Lattice constant a, by material and method

### SrAgSb (P63/mmc)
| source | value | notes |
|---|---|---|
| measured | 4.763 Å | single crystal, powder XRD |
| measured | 4.762 Å | diffraction |
| DFT (r2SCAN) | 4.779 Å | calculated |
| DFT (PBEsol) | 4.729 Å | calculated |

### elpasolite Rb2KBiF6
| source | value | notes |
|---|---|---|
| measured | 9.369 Å | diffraction |
| DFT (PBEsol) | 9.47 Å | calculated |

### U2Co2Sn (P4/mbm)
| source | value | notes |
|---|---|---|
| measured | 7.208 Å | X-ray diffraction |
| DFT (PBEsol) | 7.216 Å | calculated |

### UPSe (P4/nmm)
| source | value | notes |
|---|---|---|
| measured | 3.951 Å | ZrSiS type |
| DFT (PBEsol) | 3.824 Å | calculated |

### G-phase Ti6Ni16Ge7
| source | value | notes |
|---|---|---|
| measured | 11.421 Å | Mg6Cu16Si7 type |
| measured | 11.47 Å | Mg6Cu16Si7 type |
| DFT (PBEsol) | 11.26 Å | calculated |
| DFT (PBE) | 11.38 Å | calculated |

### Cs2RbBiF6 (Fm-3m)
| source | value | notes |
|---|---|---|
| measured | 9.72 Å | diffraction |
| hybrid DFT (HSE06) | 9.897 Å | calculated |
| DFT (PBE) | 9.975 Å | calculated |
| DFT-LDA | 9.552 Å | calculated |
| DFT (r2SCAN) | 9.81 Å | calculated |

### vacancy-ordered double perovskite Rb2TiBr6
| source | value | notes |
|---|---|---|
| measured | 10.39 Å | K2PtCl6 type, X-ray powder diffraction |
| measured | 10.46 Å | K2PtCl6 type, X-ray powder diffraction |
| hybrid DFT (HSE06) | 10.68 Å | calculated |
| DFT (r2SCAN) | 10.56 Å | calculated |

### Ag3CrO4Cl (P4/nmm)
| source | value | notes |
|---|---|---|
| measured | 7.389 Å | 293 K, diffraction |
| DFT-LDA | 7.151 Å | calculated |